Computed values

When AgSiAs [R3m] is calculated with HSE06, the computed bandgap energy is 1.30 eV.
When WZr$_2$TiN$_2$ [Amm2] is calculated with LAK, the computed bandgap energy is 0.00 eV.
We ran HISS on WS$_3$ [Imma] and found that its cell volume per atom is 18.8 Å³ per atom.
When SrMgGa$_2$Al [I$\bar{4}$m2] is calculated with PBEsol, the bulk resistivity × MFP, basal plane is 17.16 10⁻¹⁶ Ω m², the ρ$_{0λ}$ along c is 32.48 10⁻¹⁶ Ω m², the Poisson's ratio (Voigt–Reuss–Hill average) is 0.189, the polycrystalline longitudinal sound velocity is 5.071 km s⁻¹, the isotropic aggregate V$_S$ is 3.140 km s⁻¹ and the Θ$_D$ (elastic) is 369.3 K.
We ran PBEsol on KNbS$_3$ [Amm2] and found that its E$_{form}$ is -1.02 eV per atom.
We ran PBEsol on Ga$_2$AlAs$_3$ [Cmc2$_1$] and found that its effective mass of electrons is 0.06 m0.
We ran SCAN on Pt3Rh [Pm-3m] and found that its DOS within ~0.2 eV of E$_F$ is 1.648 states/eV per atom and its Fermi-surface average of v$_F$ is 3.456 10⁵ m/s.
We ran MACE-MPA-0 (machine-learned potential) on Mg2BeS3 [Cc] and found that its cell volume per atom is 19.9 Å³ per atom.
When NbPd$_3$ [Fmmm] is calculated with HSEsol, the computed bandgap energy is 0.00 eV.
When PdPtAs4 [P21/c] is calculated with PBEsol, the cell volume per atom is 17.9 Å³ per atom.
We ran PBEsol on CdZn$_2$Te$_3$ [Cm] (remark: doubtful) and found that its static dielectric constant ε$_0$ is 11.7.
When HfPdCuSi$_2$ [I$\bar{4}$m2] is calculated with LAK, the DOS within ~0.2 eV of E$_F$ is 0.257 states/eV per atom.
We ran HISS on Zn$_3$Si [Pmm2] and found that its DOS within ~0.2 eV of E$_F$ is 0.254 states/eV per atom and its Fermi-surface average of v$_F$ is 12.86 10⁵ m/s.
When BaSrPtGa [R3m] (at 2 GPa) is calculated with HSE06, the DOS within ~0.2 eV of E$_F$ is 0.791 states/eV per atom and the Fermi-surface average of v$_F$ is 4.014 10⁵ m/s.
We ran HSE06 on Al$_5$C$_3$N [P6$_3$mc] ((10$\bar{1}$0) biaxial strain, ε = +1.5%) and found that its computed bandgap energy is 1.46 eV. In experiments on unstrained Al5C3N (alloy, P63/mmc), the band gap is 2.2 eV.
We ran HSE12s on SrZrCo$_2$ [P4/mmm] and found that its DOS within ~0.2 eV of E$_F$ is 0.579 states/eV per atom, its electron spin polarization in an energy window around E$_F$ is -10.49 % and its maximum site-projected spin moment is 1.882 μ_B.
When PtMn [P4/mmm] ((110) biaxial strain, ε = +1.5%) is calculated with r²SCAN, the net magnetization is 0.00 μ_B/atom.
We ran r²SCAN on ScGeSbSe4 [R3m] and found that its computed lowest direct bandgap is 0.355 eV.
When HfNbFe [Imma] (at the lattice parameters of TaNbFe) is calculated with HSE06 (remark: without LO-TO splitting), the ω$_{max}$(Γ) is 355 cm⁻¹.
We ran PET-OMAD-S (machine-learned potential) on Ta4Au [Fmmm] (remark: without LO-TO splitting) and found that its ω$_{max}$(Γ) is 161 cm⁻¹.
We ran r²SCAN on ordered Cd$_{0.6}$Zn$_{0.4}$Se$_{0.6}$S$_{0.2}$Te$_{0.2}$ [Cm] and found that its min. optical phonon freq. at Γ (imag. as negative) is 32.82 cm⁻¹.
We ran HSE06+D3 on AsCl$_2$Br [P1] (at 6 GPa) (remark: without LO-TO splitting) and found that its ω$_{max}$(Γ) is 369 cm⁻¹.
We ran LDA+SOC on beta-Li$_3$Sb and found that its computed bandgap energy is 0.51 eV. As measured, Li3Sb (Fm-3m) has a band gap of 1.25 eV (β).
We ran GFN1-xTB (tight binding) on Ga$_4$BAs$_5$ [R3m] (ε_[11$\bar{2}$0] = +0.5%, uniaxial) and found that its ΔE vs. the undeformed cell is 0.132 meV/atom and its uniaxial tensile stress (negative in compression) is 0.393 GPa.